| compound | symmetry | system | measured | theory | remark | result |
|---|---|---|---|---|---|---|
| 3R-MoS2 | R3m | at 0.5 GPa | - | HSE06@PBE | - | theoretical band gap 1.2 eV |
| NiMgClBr3 | - | freestanding sheet | - | DFT (PBEsol) | - | formation energy -1.1 eV per atom |
| zinc-blende GaP | F-43m, cubic | - | volume = 20.24 Å³/atom (diffraction) | r2SCAN meta-GGA | - | volume 21 Å³ per atom |
| cubic SnTiO3 | Pm-3m | - | SnTiO3 (R-3): bulk modulus = 23 GPa (synchrotron powder diffraction in a diamond anvil cell to 19 GPa) | MACE-MPA-0 (machine-learned potential) | - | bulk modulus 187 GPa |
| HfPt3Si4 | Pm | - | - | PET-OMAD-S (machine-learned potential) | - | bulk modulus 165 GPa |
| BiNaO2 | C2/c, monoclinic | uniaxially strained by +0.75% along [001] | BiNaO2 (C2/c): a = 7.392, b = 7.255, c = 5.882 Å (diffraction, on the paper's own axes) | DFT (PBE) | - | lattice constant a 7.356 Å; lattice constant b 7.286 Å; lattice constant c 6.027 Å; density 6.800 g/cm³; mean distance to the nearest neighbour 2.223 Å; shortest distance from Bi to its first shell of neighbours 2.141 Å |
| ordered Mg0.4Zn0.6O | Cm, monoclinic | -1.5% equibiaxial strain in (001) | Mg0.4Zn0.6O (alloy, wurtzite, P63mc): optical gap = 4.35 eV (film, 298 K, direct-gap plot, excitonic edge, barrier layer, optical transmittance) | DFT (PBE) | - | theoretical smallest direct gap 1.513 eV |
| ordered Ga0.5Al0.5N | P3m1, trigonal | under uniaxial strain of -2.25% in the [11-20] direction, other dimensions fixed | - | DFT-LDA | - | static dielectric constant 9 |
| Zr3TiO6Se2 | Pm | - | - | DFT-LDA | - | volume 14 Å³ per atom |
| ZrSe2 | P42/nmc | - | - | DFT (PBE) | - | volume 25 Å³ per atom |
| GaInAsSb | R3m | - | - | DFT (PBEsol) | - | density of states within about 0.2 eV of the Fermi level 0.088 states/eV per atom |
| Sc2YN3 | Cmcm, orthorhombic | - | - | DFT (PBE) | - | lattice constant a 11.49 Å; lattice constant b 6.596 Å; lattice constant c 4.678 Å; density 4.138 g/cm³; mean distance to the nearest neighbour 2.164 Å; shortest distance from N to its first shell of neighbours 2.124 Å |
| MgAuTa2 | Pmmm, orthorhombic | in the unit cell of Ta2AuAg | - | DFT (PBE) | - | density of states within about 0.2 eV of the Fermi level 0.825 states/eV per atom; mean Fermi velocity 3.526 10⁵ m/s |
| Na3As | P63/mmc | - | - | SevenNet-l3i5 (machine-learned potential) | without LO-TO splitting | highest zone-center phonon 192 cm⁻¹ |
| NbLiNCl | P-6m2, hexagonal | under biaxial strain of +2.4% in the (0001) plane, other dimensions fixed | - | PBE+D3(BJ) | - | density of states within about 0.2 eV of the Fermi level 0.557 states/eV per atom; energy relative to the unstrained cell 15.43 meV/atom; mean in-plane stress, positive in tension 7.716 GPa |
| Sn3CaBa2O9 | Cmmm, orthorhombic | - | - | MACE-MPA-0 (machine-learned potential) | without LO-TO splitting | highest zone-center phonon 720 cm⁻¹ |
| rock-salt InTe | - | - | - | DFT (PBE) | - | density of states within about 0.2 eV of the Fermi level 0.496 states/eV per atom; mean Fermi velocity 9.353 10⁵ m/s |
| Cd5ZnS5Se | P2 | +3% uniaxial strain along [001] | - | DFT-LDA | - | hole mass (harmonic mean over directions) 0.224 m_e |
| wurtzite AlAs | P63mc, hexagonal | under uniaxial strain of +1.5% in the [1-100] direction, other dimensions fixed | unstrained AlAs (zinc blende, F-43m): highest zone-centre phonon = 363 cm⁻¹ (Raman) | DFT (PBE) | without LO-TO splitting | highest zone-center phonon 345 cm⁻¹ |
| Zn2MgTe3 | P3m1, trigonal | - | - | MACE-MPA-0+D3(BJ) (machine-learned potential) | - | formation energy -0.5 eV per atom |
| ordered WS1.5Te0.5 | Imm2, orthorhombic | uniaxially strained by +1% along [100] | - | rev-vdW-DF2 | doubtful: the gap is so narrow that the bands may be inverted | hole mass (harmonic mean over directions) 2.048 m_e |
| B2 FeTi | - | - | - | DFT (PBEsol) | - | bulk modulus 211 GPa |
| WCaBa2O6 | I4/m, tetragonal | under biaxial strain of -4.5% in the (110) plane, other dimensions fixed | - | DFT (PBEsol) | doubtful | hole mass (harmonic mean over directions) 2.593 m_e |
| ordered Si0.5Ge0.5 | Pmna, orthorhombic | shear strain of +4.5% between the [100] and [010] directions | - | Tersoff (force field) | - | lowest optical phonon at the zone centre (negative if imaginary) 117.4 cm⁻¹ |